Relaxed structures from a DFT study of interstitial Mo in Bi2Se3 (R-3m)

They can include metastable forms and reference structures, such as a clean host or a free molecule. Learned potentials proposed many of the starting structures, and made any amorphous part.

A periodic cell (Bi38MoSe57, charge +4, atomic moments summing to 1.9 μB), relaxed in r2SCAN+rVV10:
96
Lattice="-4.1447 9.5717 -9.76 -14.5063 3.5894 0 -4.1447 11.9646 9.76" pbc="T T T"
Bi -12.44 11.912 -7.817
Bi -16.593 11.958 -7.819
Bi -6.179 8.388 -7.721
Bi -8.279 11.981 -7.728
Se -14.517 10.76 -6.261
Se -12.444 14.318 -6.278
Se -16.559 14.371 -6.29
Se -8.332 14.421 -6.261
Se -4.11 7.156 -6.217
Se -10.366 10.789 -6.206
Se -6.178 10.803 -6.222
Se -6.213 5.964 -3.554
Se -8.3 9.571 -3.569
Se -4.125 9.556 -3.556
Se -6.209 13.185 -3.561
Se -10.401 5.948 -3.539
Se -16.567 9.582 -3.499
Se -12.469 9.596 -3.543
Se -14.55 13.223 -3.516
Se -10.375 13.227 -3.526
Se -8.244 16.737 -3.48
Se -16.569 16.765 -3.528
Se -12.432 16.97 -3.412
Bi -8.301 4.771 -2.032
Bi -10.401 8.364 -2.04
Bi -6.234 8.357 -2.034
Bi -16.619 11.968 -1.968
Bi -12.461 12.005 -2.014
Bi -8.305 11.973 -2.04
Bi -18.681 15.544 -2.03
Bi -14.591 15.58 -1.954
Bi -12.453 4.777 -1.912
Bi -4.138 4.84 -1.944
Bi -14.492 8.382 -1.94
Bi -10.237 15.549 -1.874
Bi -6.189 15.527 -1.938
Bi -16.601 19.092 -1.88
Bi -8.2 19.086 -1.877
Bi -12.404 19.151 -1.467
Se -8.292 7.122 -0.115
Se -10.414 10.805 -0.116
Se -6.183 10.806 -0.104
Se -10.346 3.624 0.037
Se -6.217 3.59 -0.001
Se -2.089 3.556 -0.038
Se -12.414 7.191 -0.01
Se -4.164 7.213 -0.008
Se -14.474 10.767 0.026
Se -16.599 14.394 -0.005
Se -12.419 14.353 0.044
Se -8.302 14.364 -0.044
Se -18.632 17.913 0.005
Se -20.756 21.539 -0.027
Se -16.558 21.503 0.008
Se -8.31 21.525 0.01
Se -14.54 17.911 0.104
Se -10.31 17.911 0.115
Se -12.432 21.594 0.115
Bi -8.319 9.566 1.466
Bi -10.347 5.895 1.879
Bi -6.284 5.91 1.9
Bi -14.489 5.991 1.912
Bi -16.622 9.612 1.929
Bi -12.524 9.631 1.876
Bi -4.123 9.625 1.88
Bi -14.534 13.191 1.936
Bi -10.485 13.166 1.874
Bi -6.132 13.137 1.955
Bi -12.418 16.743 2.04
Bi -8.261 16.712 2.014
Bi -16.549 16.763 2.029
Bi -18.611 20.338 1.968
Bi -14.489 20.358 2.036
Se -10.166 8.499 3.421
Se -6.4 8.475 3.398
Se -8.29 11.745 3.413
Se -14.515 8.409 3.46
Se -16.631 11.983 3.475
Se -12.479 11.979 3.479
Se -18.66 15.54 3.528
Se -10.348 15.489 3.525
Se -6.172 15.494 3.516
Se -14.515 15.531 3.56
Se -12.423 19.145 3.57
Se -16.599 19.16 3.556
Mo -8.289 9.57 4.879
Se -6.412 10.644 6.338
Se -14.453 10.752 6.283
Se -16.57 14.324 6.3
Se -12.392 14.295 6.26
Se -8.279 14.398 6.277
Se -18.671 17.935 6.29
Se -10.178 10.668 6.361
Bi -14.462 13.121 7.832
Bi -10.295 13.233 7.858
Bi -6.232 13.249 7.88

A periodic cell (Bi38MoSe57, charge +2, atomic moments summing to 1.8 μB), relaxed in r2SCAN+rVV10:
96
Lattice="-4.1447 9.5717 -9.76 -14.5063 3.5894 0 -4.1447 11.9646 9.76" pbc="T T T"
Bi -6.207 8.378 -7.788
Bi -12.443 11.915 -7.83
Bi -16.602 11.959 -7.826
Bi -8.281 11.955 -7.777
Se -14.521 10.759 -6.27
Se -16.583 14.345 -6.275
Se -12.438 14.307 -6.266
Se -8.308 14.364 -6.257
Se -4.141 7.171 -6.248
Se -10.366 10.762 -6.245
Se -6.204 10.765 -6.246
Se -10.38 5.985 -3.494
Se -6.221 5.991 -3.499
Se -4.147 9.546 -3.496
Se -16.563 9.581 -3.485
Se -12.434 9.577 -3.493
Se -8.294 9.561 -3.497
Se -6.223 13.145 -3.504
Se -14.536 13.179 -3.494
Se -10.355 13.171 -3.49
Se -16.591 16.735 -3.507
Se -8.246 16.722 -3.489
Se -12.429 16.845 -3.518
Bi -8.3 4.799 -1.955
Bi -8.3 11.954 -1.955
Bi -14.568 15.569 -1.97
Bi -12.445 4.784 -1.919
Bi -4.138 4.836 -1.923
Bi -14.486 8.378 -1.926
Bi -10.375 8.37 -1.946
Bi -6.23 8.36 -1.941
Bi -16.596 11.964 -1.946
Bi -12.43 11.974 -1.939
Bi -18.695 15.523 -1.938
Bi -10.271 15.547 -1.904
Bi -6.193 15.527 -1.933
Bi -16.586 19.091 -1.927
Bi -8.234 19.096 -1.914
Bi -12.409 19.146 -1.736
Se -10.357 3.609 0.03
Se -6.216 3.58 -0.002
Se -2.084 3.552 -0.031
Se -8.292 7.125 -0.016
Se -12.425 7.179 0.02
Se -4.155 7.197 0.026
Se -14.481 10.756 0.038
Se -10.403 10.792 -0.015
Se -6.192 10.792 -0.012
Se -16.581 14.378 0.005
Se -12.417 14.35 0.031
Se -8.31 14.373 -0.028
Se -18.631 17.929 -0.003
Se -14.529 17.924 0.031
Se -10.335 17.926 0.032
Se -20.758 21.542 -0.037
Se -16.566 21.517 -0.018
Se -8.31 21.523 -0.014
Se -12.434 21.566 0.035
Bi -10.346 5.911 1.915
Bi -6.262 5.925 1.931
Bi -14.499 5.974 1.927
Bi -12.487 9.609 1.915
Bi -8.316 9.564 1.863
Bi -4.132 9.608 1.914
Bi -14.521 13.179 1.94
Bi -10.452 13.166 1.901
Bi -18.631 20.344 1.946
Bi -16.605 9.582 1.951
Bi -6.161 13.143 1.957
Bi -8.287 16.736 1.969
Bi -16.55 16.768 1.967
Bi -12.427 16.753 1.978
Bi -14.5 20.35 1.962
Se -14.519 8.372 3.482
Se -16.598 11.965 3.488
Se -12.465 11.98 3.496
Se -10.367 15.541 3.504
Se -6.193 15.542 3.494
Se -18.649 15.561 3.51
Se -14.508 15.556 3.523
Se -16.592 19.164 3.511
Se -12.438 19.15 3.517
Se -10.348 8.379 3.55
Se -6.214 8.365 3.557
Se -8.29 11.959 3.553
Mo -8.284 9.569 4.801
Se -10.279 10.726 6.237
Se -6.308 10.711 6.247
Se -14.48 10.754 6.272
Se -16.57 14.349 6.282
Se -12.412 14.334 6.263
Se -8.287 14.417 6.273
Se -18.656 17.95 6.282
Bi -14.472 13.14 7.814
Bi -10.32 13.216 7.825
Bi -6.238 13.228 7.847

A periodic cell (Bi38MoSe57, charge +6), relaxed in r2SCAN+rVV10 with forces of up to 0.10 eV/Å left:
96
Lattice="-4.1447 9.5717 -9.76 -14.5063 3.5894 0 -4.1447 11.9646 9.76" pbc="T T T"
Bi -16.598 11.946 -7.811
Bi -12.407 11.924 -7.781
Bi -6.17 8.403 -7.699
Bi -8.258 11.97 -7.716
Se -16.548 14.348 -6.29
Se -12.433 14.319 -6.272
Se -4.101 7.143 -6.208
Se -14.501 10.772 -6.244
Se -10.341 10.785 -6.188
Se -6.161 10.807 -6.206
Se -8.306 14.414 -6.232
Se -6.201 5.968 -3.565
Se -4.101 9.542 -3.563
Se -8.282 9.56 -3.571
Se -6.191 13.154 -3.566
Se -10.399 5.955 -3.548
Se -16.538 9.592 -3.499
Se -12.451 9.598 -3.547
Se -14.526 13.211 -3.509
Se -10.358 13.213 -3.537
Se -8.237 16.736 -3.49
Se -16.585 16.774 -3.513
Se -12.457 17.066 -3.454
Bi -8.3 4.782 -2.065
Bi -4.105 4.866 -1.959
Bi -6.218 8.344 -2.045
Bi -10.39 8.37 -2.042
Bi -16.595 11.98 -1.964
Bi -12.428 11.989 -2.008
Bi -8.31 11.956 -2.042
Bi -18.674 15.507 -2.047
Bi -6.227 15.504 -1.964
Bi -14.587 15.588 -1.994
Bi -12.448 4.784 -1.917
Bi -14.466 8.375 -1.945
Bi -10.234 15.543 -1.907
Bi -8.149 19.085 -1.853
Bi -16.696 19.059 -1.777
Bi -12.351 19.08 -1.386
Se -2.07 3.52 -0.066
Se -8.263 7.133 -0.1
Se -10.382 10.793 -0.099
Se -6.176 10.797 -0.075
Se -8.325 14.384 -0.077
Se -20.771 21.541 -0.059
Se -6.208 3.597 -0.013
Se -12.399 7.188 -0.005
Se -4.139 7.196 -0.006
Se -16.539 14.396 -0.016
Se -18.651 17.902 0.028
Se -16.562 21.484 0.005
Se -8.301 21.518 0.008
Se -10.331 3.627 0.051
Se -14.432 10.743 0.061
Se -12.401 14.348 0.07
Se -14.546 17.892 0.116
Se -10.319 17.91 0.113
Se -12.418 21.594 0.128
Bi -8.246 9.497 1.447
Bi -10.355 5.817 1.839
Bi -10.529 13.18 1.834
Bi -14.471 5.981 1.909
Bi -12.53 9.623 1.875
Bi -4.132 9.587 1.889
Bi -6.077 13.172 1.943
Bi -6.238 5.979 1.977
Bi -16.617 9.611 1.961
Bi -14.551 13.192 1.956
Bi -16.52 16.748 2.047
Bi -8.252 16.699 2.045
Bi -18.569 20.367 2.01
Bi -14.469 20.363 2.047
Bi -12.422 16.746 2.08
Se -6.332 8.465 3.39
Se -14.5 8.398 3.461
Se -10.057 8.489 3.51
Se -8.28 11.701 3.452
Se -16.622 11.964 3.499
Se -12.464 11.973 3.476
Se -18.674 15.543 3.524
Se -10.345 15.483 3.528
Se -6.163 15.501 3.523
Se -14.513 15.527 3.594
Se -16.59 19.158 3.57
Se -12.418 19.154 3.588
Mo -8.596 9.834 4.978
Se -6.535 10.552 6.267
Se -14.439 10.734 6.299
Se -10.286 10.732 6.334
Se -16.554 14.322 6.3
Se -12.368 14.314 6.276
Se -8.285 14.4 6.302
Se -18.665 17.936 6.287
Bi -14.448 13.108 7.812
Bi -6.221 13.261 7.882
Bi -10.288 13.361 7.982

A periodic cell (Bi38MoSe57, charge +3, atomic moments summing to 2.6 μB), relaxed in r2SCAN+rVV10:
96
Lattice="-4.1447 9.5717 -9.76 -14.5063 3.5894 0 -4.1447 11.9646 9.76" pbc="T T T"
Bi -12.442 11.916 -7.824
Bi -16.595 11.958 -7.824
Bi -6.188 8.386 -7.741
Bi -8.28 11.981 -7.747
Se -14.519 10.76 -6.265
Se -12.44 14.319 -6.278
Se -16.562 14.365 -6.286
Se -8.323 14.407 -6.26
Se -4.12 7.16 -6.229
Se -10.367 10.783 -6.222
Se -6.185 10.796 -6.232
Se -10.395 5.954 -3.527
Se -6.213 5.967 -3.538
Se -16.566 9.58 -3.494
Se -12.46 9.59 -3.53
Se -8.295 9.57 -3.547
Se -4.124 9.556 -3.541
Se -14.539 13.208 -3.506
Se -10.368 13.213 -3.517
Se -6.21 13.179 -3.546
Se -8.252 16.738 -3.482
Se -16.569 16.759 -3.519
Se -12.431 16.909 -3.432
Bi -8.299 4.769 -2.013
Bi -10.392 8.364 -2.018
Bi -6.224 8.358 -2.013
Bi -16.608 11.965 -1.957
Bi -12.455 12 -1.997
Bi -8.299 11.973 -2.017
Bi -18.674 15.544 -2.007
Bi -12.452 4.778 -1.914
Bi -4.137 4.834 -1.937
Bi -14.491 8.381 -1.935
Bi -6.194 15.531 -1.935
Bi -14.575 15.579 -1.946
Bi -10.257 15.552 -1.885
Bi -16.593 19.094 -1.894
Bi -8.222 19.092 -1.888
Bi -12.405 19.151 -1.539
Se -8.289 7.123 -0.09
Se -10.407 10.799 -0.088
Se -6.18 10.803 -0.082
Se -10.35 3.614 0.029
Se -6.217 3.588 0
Se -2.086 3.565 -0.029
Se -12.414 7.189 -0.004
Se -4.16 7.206 -0.003
Se -14.479 10.765 0.022
Se -16.596 14.386 -0.002
Se -12.422 14.354 0.033
Se -8.302 14.361 -0.032
Se -18.636 17.919 0.002
Se -20.752 21.538 -0.021
Se -16.565 21.508 0.002
Se -8.311 21.526 0.005
Se -14.546 17.912 0.083
Se -10.318 17.916 0.089
Se -12.435 21.591 0.09
Bi -8.321 9.563 1.539
Bi -10.345 5.903 1.889
Bi -6.276 5.922 1.909
Bi -14.49 5.989 1.916
Bi -16.613 9.604 1.932
Bi -12.503 9.623 1.889
Bi -4.131 9.62 1.893
Bi -6.151 13.135 1.946
Bi -14.531 13.185 1.935
Bi -10.468 13.162 1.886
Bi -12.427 16.742 2.018
Bi -8.27 16.715 1.998
Bi -16.558 16.762 2.007
Bi -18.623 20.339 1.959
Bi -14.501 20.356 2.013
Se -6.35 8.445 3.433
Se -10.217 8.462 3.429
Se -8.293 11.803 3.432
Se -14.511 8.401 3.465
Se -16.619 11.98 3.478
Se -12.473 11.977 3.483
Se -18.663 15.545 3.519
Se -14.515 15.536 3.546
Se -10.357 15.502 3.518
Se -6.185 15.506 3.507
Se -12.43 19.145 3.548
Se -16.601 19.158 3.542
Mo -8.289 9.569 4.88
Se -10.229 10.696 6.327
Se -6.363 10.68 6.331
Se -14.466 10.754 6.282
Se -16.576 14.332 6.296
Se -12.402 14.307 6.261
Se -8.283 14.395 6.278
Se -18.668 17.939 6.287
Bi -14.473 13.128 7.829
Bi -10.304 13.22 7.851
Bi -6.234 13.24 7.871

A periodic cell (Bi38MoSe57, charge +6), relaxed in r2SCAN+rVV10:
96
Lattice="-4.1447 9.5717 -9.76 -14.5063 3.5894 0 -4.1447 11.9646 9.76" pbc="T T T"
Bi -16.503 12.03 -7.945
Bi -8.444 12.013 -7.921
Bi -12.466 12.001 -7.833
Se -6.221 10.453 -6.867
Se -4.417 7.329 -6.845
Se -14.596 10.808 -6.315
Se -10.409 10.781 -6.311
Se -8.276 14.243 -6.269
Se -16.601 14.324 -6.267
Se -12.452 14.333 -6.205
Bi -6.188 8.401 -4.927
Se -12.472 16.717 -3.557
Se -8.278 16.714 -3.574
Se -10.377 5.973 -3.529
Se -16.565 9.589 -3.488
Se -12.397 9.575 -3.503
Se -14.502 13.124 -3.468
Se -6.212 13.123 -3.481
Se -10.336 13.171 -3.489
Se -16.603 16.716 -3.484
Se -6.223 6.004 -3.327
Se -4.154 9.55 -3.292
Se -8.297 9.584 -3.332
Bi -12.47 19.11 -2.116
Bi -8.285 19.124 -2.129
Bi -14.499 8.369 -1.961
Bi -10.376 15.512 -2.032
Bi -6.197 15.565 -1.974
Bi -16.571 19.111 -1.961
Bi -8.363 4.773 -1.916
Bi -4.016 4.763 -1.872
Bi -10.413 8.364 -1.864
Bi -12.421 11.925 -1.945
Bi -8.237 12.029 -1.862
Bi -14.543 15.535 -1.918
Bi -16.469 11.909 -1.847
Bi -18.651 15.647 -1.848
Bi -6.182 8.364 -1.444
Se -2.06 3.558 -0.059
Se -20.721 21.551 -0.077
Se -10.4 3.596 -0.048
Se -6.235 3.575 -0.006
Se -12.429 7.12 -0.033
Se -14.49 10.732 0.007
Se -10.362 10.715 0.031
Se -16.566 14.354 0.04
Se -12.414 14.355 0.01
Se -8.293 14.363 0.002
Se -18.65 17.958 -0.002
Se -14.486 17.956 -0.044
Se -10.365 18.217 -0.012
Se -12.193 21.397 -0.026
Se -8.525 21.388 -0.02
Se -16.576 21.553 -0.028
Se -8.321 7.126 0.079
Se -4.112 7.139 0.095
Se -6.221 10.809 0.108
Mo -10.407 20.327 1.257
Bi -12.442 16.594 1.82
Bi -14.652 20.405 1.811
Bi -14.372 6 1.852
Bi -14.514 13.108 1.948
Bi -8.328 16.611 1.862
Bi -16.565 16.755 1.882
Bi -18.708 20.392 1.871
Bi -10.345 5.977 2.031
Bi -6.231 5.974 2.021
Bi -16.533 9.492 1.975
Bi -12.375 9.553 1.968
Bi -8.289 9.567 2.034
Bi -4.104 9.561 2.039
Bi -10.366 13.092 1.96
Bi -6.206 13.16 2.021
Se -12.146 19.321 2.892
Se -14.444 15.568 3.449
Se -16.558 19.219 3.422
Se -14.483 8.251 3.489
Se -16.538 11.898 3.528
Se -12.428 11.917 3.515
Se -8.284 11.97 3.548
Se -10.366 15.529 3.462
Se -18.604 15.588 3.525
Se -6.275 15.635 3.477
Se -6.202 8.349 3.559
Se -10.375 8.353 3.565
Se -6.216 10.752 6.111
Se -14.495 10.733 6.221
Se -10.376 10.753 6.188
Se -16.556 14.325 6.152
Se -12.404 14.365 6.225
Se -8.267 14.399 6.208
Se -18.646 17.976 6.152
Bi -6.195 13.161 7.632
Bi -10.392 13.196 7.704
Bi -16.566 16.754 7.686
Bi -14.546 13.108 7.762

A periodic cell (Bi20MoSe30, charge +6), relaxed in r2SCAN+rVV10 with forces of up to 0.23 eV/Å left:
51
Lattice="-10.3616 3.5894 0 -4.1447 -4.7858 -9.76 -6.217 -5.9823 9.76" pbc="T T T"
Bi -12.413 -2.601 -7.907
Bi -8.32 -2.43 -7.815
Se -10.36 -3.593 -6.252
Se -6.18 -3.533 -6.32
Se -14.46 -3.561 -6.242
Se -12.419 0.18 -6.157
Se -16.624 -4.812 -3.594
Se -12.442 -4.77 -3.583
Se -8.273 -4.795 -3.604
Se -14.53 -1.185 -3.531
Se -10.325 -1.19 -3.527
Se -6.217 -1.217 -3.497
Bi -6.301 -6.025 -2.068
Bi -14.552 -5.942 -2.109
Bi -12.463 -2.36 -2.094
Bi -18.684 -5.972 -1.977
Bi -10.376 -5.952 -2.028
Bi -8.308 -2.482 -2.027
Bi -4.37 -2.49 -1.798
Bi -10.081 1.06 -1.835
Se -8.271 -7.157 -0.078
Se -16.576 -7.162 -0.031
Se -12.416 -7.132 -0.01
Se -6.252 -3.628 0.01
Se -10.336 -3.549 0.009
Se -4.158 -0.028 -0.008
Se -14.418 -3.637 0.071
Se -12.525 -0.049 0.09
Se -8.243 0.014 0.087
Bi -10.509 -8.48 1.629
Bi -16.472 -4.891 1.605
Bi -8.366 -4.6 1.671
Bi -12.608 -4.666 1.908
Bi -14.321 -1.052 1.897
Bi -10.344 -1.196 2.043
Bi -6.106 -1.226 2.041
Bi -2.028 -1.177 1.976
Se -14.552 -5.954 3.423
Se -12.467 -2.378 3.537
Se -8.275 -2.419 3.479
Se -10.169 -6.088 3.599
Se -6.405 -6.081 3.607
Se -4.068 -2.382 3.566
Mo -8.275 -7.199 4.378
Se -10.35 -3.592 6.224
Se -14.511 -3.661 6.284
Se -6.267 -3.572 6.256
Se -8.282 -7.208 6.694
Bi -12.329 -4.813 7.802
Bi -8.313 -4.535 7.947
Se -6.238 -5.977 9.749

A periodic cell (Bi38MoSe57, charge +6), relaxed in r2SCAN+rVV10:
96
Lattice="-4.1447 9.5717 -9.76 -14.5063 3.5894 0 -4.1447 11.9646 9.76" pbc="T T T"
Se -18.644 13.158 -9.728
Bi -6.194 8.381 -7.784
Bi -12.477 11.919 -7.82
Bi -8.26 11.928 -7.751
Bi -16.576 11.968 -7.797
Se -12.439 14.329 -6.314
Se -8.3 14.336 -6.283
Se -16.57 14.352 -6.265
Se -4.126 7.188 -6.249
Se -14.506 10.76 -6.243
Se -10.359 10.803 -6.23
Se -6.179 10.768 -6.243
Se -10.387 5.958 -3.496
Se -6.248 5.968 -3.539
Se -16.571 9.572 -3.512
Se -12.441 9.598 -3.505
Se -8.312 9.576 -3.527
Se -4.136 9.559 -3.532
Se -6.211 13.145 -3.543
Se -14.493 13.161 -3.529
Se -10.385 13.197 -3.493
Se -16.541 16.763 -3.512
Se -12.463 16.782 -3.43
Se -8.268 16.772 -3.443
Bi -8.31 4.76 -2.005
Bi -4.157 4.812 -2.043
Bi -10.382 8.354 -1.994
Bi -6.231 8.39 -2.031
Bi -16.572 11.929 -1.985
Bi -12.448 11.971 -1.988
Bi -8.295 11.962 -2.015
Bi -18.686 15.515 -2.01
Bi -14.56 15.529 -2.044
Bi -6.19 15.523 -1.999
Bi -10.349 15.588 -1.961
Bi -16.626 19.191 -1.983
Bi -12.428 4.788 -1.879
Bi -14.466 8.432 -1.907
Bi -8.042 19.043 -1.701
Bi -12.607 19.028 -1.646
Se -6.208 10.772 -0.076
Se -10.348 3.563 -0.008
Se -2.081 3.649 0.013
Se -12.436 7.19 -0.011
Se -8.299 7.194 -0.021
Se -4.131 7.191 -0.023
Se -14.525 10.793 -0.002
Se -10.351 10.761 -0.013
Se -16.575 14.355 0.02
Se -8.279 14.37 -0.011
Se -18.644 17.933 0.009
Se -10.412 17.934 0.045
Se -20.67 21.488 0.021
Se -16.561 21.519 0.007
Se -12.456 21.515 0.04
Se -6.205 3.664 0.07
Se -12.368 14.341 0.103
Se -14.597 17.876 0.123
Bi -8.495 9.446 1.615
Bi -4.015 9.479 1.56
Bi -6.224 13.364 1.591
Bi -6.242 5.743 1.844
Bi -10.412 5.932 1.904
Bi -12.511 9.553 1.91
Bi -10.558 13.247 1.85
Bi -14.495 5.974 1.956
Bi -16.563 9.589 1.991
Bi -14.531 13.141 1.965
Bi -16.402 16.829 1.983
Bi -8.299 16.784 1.983
Bi -18.581 20.346 2.013
Bi -14.453 20.422 2.021
Bi -12.374 16.799 2.058
Se -10.372 8.365 3.382
Se -16.638 11.973 3.445
Se -6.214 15.534 3.418
Se -14.501 8.374 3.504
Se -12.448 11.971 3.468
Se -10.345 15.537 3.524
Se -14.506 15.551 3.535
Se -16.542 19.145 3.547
Se -6.224 8.591 3.559
Se -8.092 11.825 3.566
Se -18.833 15.449 3.573
Se -12.41 19.188 3.552
Mo -6.209 10.758 4.38
Se -14.495 10.779 6.257
Se -10.336 10.766 6.337
Se -12.4 14.346 6.279
Se -8.26 14.358 6.332
Se -16.588 14.32 6.354
Se -18.677 17.963 6.351
Se -6.286 10.731 6.702
Bi -10.335 13.117 7.856
Bi -14.434 13.188 7.863
Bi -6.17 13.424 8.058

A periodic cell (Bi38MoSe57, charge +6), relaxed in r2SCAN+rVV10:
96
Lattice="-4.1447 9.5717 -9.76 -14.5063 3.5894 0 -4.1447 11.9646 9.76" pbc="T T T"
Se -18.643 13.154 -9.724
Bi -6.189 8.385 -7.765
Bi -12.468 11.926 -7.804
Bi -16.567 11.973 -7.78
Bi -8.258 11.935 -7.73
Se -12.437 14.335 -6.283
Se -8.304 14.348 -6.252
Se -4.129 7.184 -6.221
Se -14.501 10.758 -6.219
Se -10.362 10.795 -6.206
Se -6.186 10.77 -6.214
Se -16.571 14.353 -6.237
Se -6.238 5.968 -3.561
Se -8.308 9.571 -3.557
Se -4.137 9.563 -3.555
Se -6.208 13.145 -3.569
Se -14.499 13.163 -3.56
Se -10.384 5.957 -3.521
Se -16.57 9.569 -3.533
Se -12.441 9.594 -3.53
Se -10.382 13.192 -3.52
Se -16.54 16.762 -3.549
Se -8.273 16.772 -3.468
Se -12.453 16.788 -3.446
Bi -4.161 4.809 -2.053
Bi -14.562 15.533 -2.067
Bi -8.317 4.752 -2.021
Bi -10.388 8.352 -2.006
Bi -6.235 8.39 -2.042
Bi -16.58 11.933 -1.998
Bi -12.46 11.971 -2.009
Bi -8.297 11.955 -2.03
Bi -18.686 15.52 -2.022
Bi -6.187 15.518 -2.016
Bi -10.354 15.58 -1.973
Bi -16.625 19.185 -1.997
Bi -12.432 4.782 -1.891
Bi -14.472 8.428 -1.918
Bi -12.593 19.037 -1.657
Bi -8.04 19.035 -1.708
Se -6.197 10.776 -0.08
Se -10.348 3.566 -0.005
Se -2.077 3.646 0.018
Se -12.436 7.19 -0.008
Se -8.302 7.19 -0.025
Se -4.125 7.2 -0.02
Se -14.522 10.796 0
Se -10.362 10.761 -0.021
Se -16.573 14.355 0.012
Se -8.264 14.366 -0.01
Se -18.651 17.94 0.004
Se -10.414 17.931 0.045
Se -20.667 21.486 0.024
Se -16.562 21.518 0.007
Se -12.463 21.517 0.045
Se -6.209 3.66 0.072
Se -12.377 14.339 0.098
Se -14.6 17.872 0.112
Bi -8.492 9.453 1.612
Bi -4.011 9.488 1.577
Bi -6.217 13.358 1.606
Bi -10.555 13.255 1.847
Bi -6.235 5.755 1.851
Bi -10.4 5.937 1.92
Bi -12.501 9.558 1.921
Bi -14.487 5.977 1.975
Bi -16.557 9.597 2.007
Bi -14.523 13.145 1.977
Bi -16.409 16.829 1.969
Bi -8.294 16.781 2.001
Bi -18.576 20.345 2.017
Bi -14.453 20.412 2.026
Bi -12.379 16.805 2.057
Se -10.365 8.372 3.408
Se -6.21 15.535 3.446
Se -14.504 8.378 3.529
Se -16.631 11.98 3.471
Se -12.444 11.974 3.496
Se -10.353 15.537 3.538
Se -14.516 15.563 3.546
Se -6.239 8.57 3.596
Se -8.129 11.844 3.599
Se -18.84 15.447 3.65
Se -16.548 19.131 3.561
Se -12.415 19.184 3.576
Mo -6.239 10.753 4.378
Se -14.486 10.776 6.226
Se -10.333 10.759 6.321
Se -16.584 14.319 6.331
Se -12.403 14.338 6.251
Se -8.261 14.35 6.305
Se -18.673 17.958 6.328
Se -6.249 10.742 6.7
Bi -10.343 13.113 7.839
Bi -14.439 13.175 7.85
Bi -6.173 13.422 8.048

A periodic cell (Bi20MoSe30, charge +3, atomic moments summing to 2.6 μB), relaxed in r2SCAN+rVV10 with forces of up to 0.20 eV/Å left:
51
Lattice="-10.3616 3.5894 0 -4.1447 -4.7858 -9.76 -6.217 -5.9823 9.76" pbc="T T T"
Bi -12.374 -2.352 -7.914
Bi -8.276 -2.378 -7.797
Se -6.213 -3.632 -6.3
Se -10.399 -3.544 -6.289
Se -12.436 -0.025 -6.276
Se -8.315 -4.815 -3.569
Se -14.553 -1.159 -3.564
Se -10.438 -1.22 -3.617
Se -6.248 -1.184 -3.596
Se -16.544 -4.752 -3.354
Se -12.497 -4.829 -3.383
Bi -8.389 -2.397 -2.08
Bi -4.217 -2.343 -2.072
Bi -10.42 1.188 -2.087
Bi -18.712 -6.078 -1.981
Bi -10.294 -6.073 -2.013
Bi -12.492 -2.311 -1.981
Bi -6.218 -5.85 -1.927
Bi -14.5 -5.954 -1.591
Se -8.299 -7.209 -0.096
Se -6.296 -3.551 -0.071
Se -10.395 -3.454 -0.07
Se -12.357 -0.041 -0.082
Se -8.432 -0.021 -0.084
Se -16.646 -7.205 0.005
Se -12.396 -7.234 -0.008
Se -14.538 -3.551 0.003
Se -4.22 0.037 -0.04
Mo -10.391 -1.186 1.322
Bi -12.401 -4.917 1.815
Bi -8.379 -4.926 1.757
Bi -2.204 -1.159 1.807
Bi -14.69 -1.039 1.807
Bi -6.22 -1.041 1.803
Bi -10.334 -8.448 1.934
Bi -16.566 -4.76 1.961
Se -8.574 -2.309 2.91
Se -12.27 -2.248 2.853
Se -10.404 0.933 2.96
Se -10.373 -6.014 3.433
Se -6.263 -5.905 3.429
Se -4.211 -2.311 3.42
Se -14.485 -5.932 3.47
Bi -10.46 -1.253 4.7
Se -14.501 -3.603 6.131
Se -8.343 -7.162 6.153
Se -6.236 -3.603 6.158
Se -10.428 -3.615 6.351
Bi -12.555 -4.815 7.743
Bi -8.219 -4.834 7.741
Se -16.57 -2.395 9.635
